{"compound": "Y3HgInCl12", "space_group": "C2/m", "method": "DFT-HSE06", "theoretical band gap [eV]": 0.80}
{"compound": "AgBaTe3Y", "space_group": "#63", "method": "DFT-HSE06", "theoretical band gap [eV]": 1.36}
{"compound": "BaCu2GeS4", "space_group": "I-42m", "method": "DFT-HSE06", "theoretical band gap [eV]": 1.95, "measured": "BaCu2GeS4 (P3121): band gap 2.47 eV (powder)"}
{"compound": "As2CaGa2O7", "space_group": "#155", "method": "DFT-HSE06", "theoretical band gap [eV]": 5.33}
{"compound": "cesium dichloroiodide", "space_group": "#166", "method": "an optimally tuned hybrid with spin-orbit coupling", "theoretical band gap [eV]": 4.77}
{"compound": "Rb2H2TeSe", "space_group": "C2/m", "method": "r2SCAN+rVV10", "theoretical band gap [eV]": 2.76}
{"compound": "BaIn2Te4", "space_group": "#97", "method": "DFT-HSE06", "theoretical band gap [eV]": 1.63}
{"compound": "Al3Br12La", "space_group": "#152", "method": "DFT-HSE06", "theoretical band gap [eV]": 4.85}
{"compound": "silver gallium selenide", "space_group": "#115", "method": "r2SCAN+rVV10", "theoretical band gap [eV]": 0.36, "measured": "AgGaSe2 (chalcopyrite, I-42d): band gap 1.83 eV (300 K)"}
{"compound": "Cs3PO2S2", "space_group": "Pnma", "method": "DFT-HSE06", "theoretical band gap [eV]": 4.64}
{"compound": "CaCl2HgO", "space_group": "#12", "method": "DD-r2SCANH with spin-orbit coupling", "theoretical band gap [eV]": 4.67}
{"compound": "As2O8PbSn", "space_group": "#12", "method": "DFT-HSE06", "theoretical band gap [eV]": 4.44}
{"compound": "mercury(II) bromide iodide", "space_group": "#36", "method": "DFT-HSE06", "theoretical band gap [eV]": 2.90, "measured": "HgIBr (alloy, Cmc21): band gap 2.7 eV (approximate absorption edge from UV-vis diffuse reflectance)"}
{"compound": "Cu4InLi", "space_group": "#216", "method": "DFT-r2SCAN", "theoretical band gap [eV]": 0.00}
{"compound": "AgAu(SeO4)2", "space_group": "P1", "method": "r2SCAN+rVV10", "theoretical band gap [eV]": 1.33}
{"compound": "Ag2F8GeHg", "space_group": "#10", "method": "DFT-HSE06", "theoretical band gap [eV]": 2.84}